DFT results

Crystal & Space group & Case & Method & Remark & Result & experimental value \\
\hline
WSi3C4 & Amm2, no. 38 & - & DFT-PBEsol & - & atomic volume 11.1 Å³ per atom & - \\
V4N2PAs & P-6m2 & - & TM & - & enthalpy of formation -0.90 eV/atom & - \\
Ca-La-Pd-Pt compound Ca2La4Pd5Pt & I4/mmm, no. 139 & - & DFT-PBEsol & - & K0 68 GPa & - \\
Bi2Te3-type In2Te3 & - & -1.2% uniaxial strain along [0001] & HSE06+D3(BJ) & without LO-TO splitting & highest-frequency Γ mode without LO–TO splitting 160 cm-1 & - \\
ordered Ta0.5Nb0.5Pd & P4/mmm, no. 123 & - & DFT (LDA) & - & DOS near EF (about ±0.2 eV) 0.749 states/eV per atom & - \\
europium palladium platinum germanide Eu2PdPtGe6 & Amm2, no. 38 & - & DFT-r2SCAN & - & DOS near EF (about ±0.4 eV) 0.981 states/eV per atom; spin polarization around the Fermi energy 68.55 %; largest single-site spin moment (m_max) 6.845 μ_B & - \\
lithium cadmium aluminum oxide LiCd2AlO4 & I-42m, no. 121 & - & MACE-MPA-0 (machine-learned potential) & - & elastic stiffness constant C44 47.78 GPa; Voigt-Reuss-Hill Poisson ratio ν_VRH 0.328; longitudinal acoustic velocity (polycrystalline average) 5.011 km/s; polycrystalline transverse sound velocity 2.536 km/s; Debye temperature ΘD from the average sound velocity 354.1 K & - \\
AuAsTe4 & C2/m & - & DFT-HSE06 & - & calculated energy band gap 0.00 eV & - \\
Ti3Ir2Pt & P4/mmm & +1.2% biaxial strain in the (001) plane & HISS+SOC & doubtful & E(ε) − E(0) 6.094 meV per atom & - \\
Zr-Ta-Nb compound ZrTaNb2 & Fm-3m, no. 225 & - & DFT (LDA) & - & DOS near EF (about ±0.2 eV) 1.615 states/eV per atom; avg. Fermi velocity vF 4.632 10⁵ m/s & - \\
lithium yttrium sulfide LiYS2 & I41/amd, no. 141 & -0.8% biaxial strain in the (001) plane & SevenNet-l3i5 (machine-learned potential) & - & E(ε) − E(0) 1.376 meV per atom; direction-averaged in-plane stress σip (positive for tension) -1.349 GPa & - \\
B2PAs & P-4m2, no. 115 & - & DFT-HSE06 & without LO-TO splitting & highest-frequency Γ mode without LO–TO splitting 786 cm-1 & - \\
HfZr3CN3 & Pmm2 & - & PET-OMat-S (machine-learned potential) & - & softest optical mode frequency at q = 0 (negative if unstable) 119.0 cm-1 & - \\
Ir-Ni-Pt compound Ir10NiPt & I4/mmm, no. 139 & - & r2SCAN+rVV10 & - & atomic volume 13.9 Å³ per atom & - \\
Rb2Sr2AsSb & P4mm & - & DFT-PBEsol & - & electron band mass 0.21 m_0 & - \\
NaInH4 & Cmcm & - & optB88-vdW & - & reciprocal of the direction-averaged inverse hole effective mass 1.009 m_0 & - \\
PbSnTeSe & P21/m, no. 11 & +2.4% shear strain between [100] and [010] & DFT-r2SCAN & - & softest optical mode frequency at q = 0 (negative if unstable) -38.70 cm-1 & - \\
BaCaS2O8 & R-3, no. 148 & - & DD-r2SCANH & - & calculated energy band gap 10.45 eV & - \\
Cu2MnSiSe4 & I-42m, no. 121 & -0.8% biaxial strain in the (001) plane & DFT-r2SCAN & - & atomic volume 21.5 Å³ per atom & - \\
Fe-Ga compound Fe5Ga & C2/m, no. 12 & +0.8% uniaxial strain along [010] & DFT-HSE06 & - & DOS near EF (about ±0.2 eV) 0.355 states/eV per atom; spin polarization around the Fermi energy -37.06 %; largest single-site spin moment (m_max) 3.073 μ_B; E(ε) − E(0) 0.606 meV per atom; uniaxial stress (+ tensile, − compressive) 1.776 GPa & - \\
ordered Ta0.75Nb0.25Pd & I4/mmm, no. 139 & - & r2SCAN+D3(BJ)-ATM+SOC & - & enthalpy of formation -0.28 eV/atom & - \\
magnesium hafnium nitride MgHf2N & C2/m, no. 12 & - & DFT-r2SCAN & - & atomic volume 17.2 Å³ per atom & - \\
strontium iridium bismuth oxide Sr2IrBiO6 & P-1, no. 2 & - & DFT-r2SCAN & not the ground state; doubtful & enthalpy of formation -1.89 eV/atom & - \\
Ga2Al3As4P & R3m, no. 160 & - & DFT-HSE06 & - & calculated Eg (direct) 2.095 eV & - \\
Cu2Sb-type MnAlGe & P4/nmm, no. 129 & at 15 GPa & DFT-r2SCAN & - & atomic volume 13.4 Å³ per atom & MnAlGe (P4/nmm) at ambient pressure: volume = 15.15 Å³/atom (diffraction) \\
magnesium tin zinc telluride MgSnZn2Te4 & I-4, no. 82 & on the lattice of CdSnZn2Te4 & DFT-HSE06 & - & calculated Eg (direct) 1.872 eV & - \\
Ga3PSb2 & Pmm2 & - & DFT-PBEsol & - & enthalpy of formation -0.17 eV/atom & - \\
Ti3Au & P4/mmm & -1% biaxial strain in the (001) plane & DFT-r2SCAN & - & calculated energy band gap 0.00 eV & unstrained Ti3Au (A15, Pm-3n): band gap = 0 eV (a metal, no gap) \\
K2SnCl2I4 & C2/m & - & DFT-HSE06 & - & electron band mass 0.50 m_0 & - \\
gallium vanadium oxide GaVO4 & Fd-3m, no. 227 & - & PET-MAD-S 1.6 (machine-learned potential) & - & softest optical mode frequency at q = 0 (negative if unstable) 122.4 cm-1 & - \\
copper oxide CuO & P42/mmc, no. 131 & - & DFT (LDA) & - & atomic volume 10.3 Å³ per atom & CuO (C2/c): volume = 10.13 Å³/atom (diffraction) \\
BiGaS3 & P21/m & - & DFT-HSE06 & - & calculated Eg (direct) 2.485 eV & - \\